Calculated properties

| Formula | Space group | Case | Method | Result | expt. |
|---|---|---|---|---|---|
| orthorhombic C$_8$O$_4$Te$_2$ | Pca2$_1$ | - | rVV10 | hole conductivity effective mass (directional harmonic mean) 1.537 m_e; G$_{VRH}$ 6.70 GPa; Young's modulus E in the Hill approximation 17.65 GPa; isotropic Poisson ratio (VRH) 0.317 | - |
| trigonal RuRb2F6 | P-3m1 | keeping the Cs2RuF6 lattice | PBEsol | average nearest-neighbor distance 2.191 Å; average nearest-neighbor distance at the 12-coordinate Rb site 3.142 Å | - |
| rhombohedral N (elemental nitrogen) | R$\bar{3}$c | shear strain of +1.2% between the [1$\bar{1}$00] and [11$\bar{2}$0] directions | r2SCAN+D4 | theoretical direct band gap 7.778 eV | N2 (Pa-3): optical gap = 8.5 eV (film, 6 K, VUV absorption) |
| monoclinic C$_8$H$_6$Te$_2$ | P2$_1$/c | - | r2SCAN+D3(BJ) | theoretical energy band gap 2.11 eV | - |